First-principles data

Ta2NbGe3Si3 [C2] | PBEsol | shortest distance between two atoms 2.560 Å
ScIn2GaN4 [P3m1], neutral indium-site vacancy (site 1 of 2), supercell of 32 atoms | PBEsol | net spin moment of the cell 2.996 μB | largest spin moment on one atom 0.499 μB
LuCu5 [I-4m2], neutral copper-site vacancy (16-fold site), 24-atom supercell at -2% equibiaxial strain parallel to (001), Cu-rich growth conditions | PET-OMat-S (machine-learned potential) | formation energy 1.1 eV
Mg2CdZn3Se6 [P31m] | PET-OMat-S (machine-learned potential) | shear modulus (Hill average) 19.66 GPa | Young's modulus (Hill average) 51.99 GPa | highest zone-centre vibration of the computed cell 287.1 cm⁻¹ | energy of mixing from MgZnSe2 and CdZnSe2 in the P3m1 structure -0.655 meV/atom
Zn4Hg5S3Te6 [P1] | Stillinger-Weber (force field) | shear modulus (Hill average) 20.69 GPa | Young's modulus (Hill average) 55.52 GPa | highest zone-centre vibration of the computed cell 393.2 cm⁻¹ | energy of mixing from Hg3STe2 and Zn3STe2 in the P3m1 structure 6.283 meV/atom | Poisson's ratio (Hill average) 0.342 | longitudinal speed of sound in a polycrystal 3.516 km/s
LaPd2As2 [Fmmm] | vdW-DF-cx | density of states within about 0.4 eV of the Fermi level 0.356 states/eV per atom
(100) TiMoN surface [I-4m2], 4.2 Å thick layer | PBE | work function 3.7 eV
1T-TaS2 [P-3m1], sheet, 3 layers | PBE | work function 5.1 eV [experimental value: TaS2 (P-3m1): work function = 5.2 eV]
SiGe [P1], As substituting for Ge (site 4 of 4), 1 in 16 | LDA (remark: doubtful: it includes the strain energy of another functional's geometry) | substitution energy 0.5 eV
KCdSb [P4/nmm], (100) surface, 14.4 Å film | PBEsol | ionization potential 3.2 eV
elpasolite Cs2LiLuCl6, cerium dopant on a lutetium site, substitution level 1/4 | PBE | net spin moment of the cell 1 μB | largest spin moment on one atom 0.989 μB
MgZnO2 [R-3m], (10-10) surface, 4.4 Å film | MACE-MPA-0 (machine-learned potential) | surface energy 1.8 J/m2
Sn2Si3Ge5 [P3m1] | SevenNet-0 (machine-learned potential) | shear modulus (Hill average) 15.79 GPa | Young's modulus (Hill average) 43.33 GPa | elastic constant C11 78.13 GPa | elastic constant C12 43.20 GPa | elastic constant C13 41.86 GPa | elastic constant C33 99.73 GPa
(110) rock-salt tin antimonide surface, 8.6 Å thick layer | MACE-MPA-0 (machine-learned potential) | surface energy 0.3 J/m2
ditantalum pentoxide [Cmmm] | HSE06@PBE | calculated widest gap near the Fermi level 4.044 eV | calculated gap between filled and empty levels 4.044 eV [experimental value: Ta2O5 (phase not stated): band gap = 4.0 eV (n-type)]
(110) anhydrous calcium sulfate surface [F-43m], 9.0 Å thick layer | PBEsol | ionization potential 6.7 eV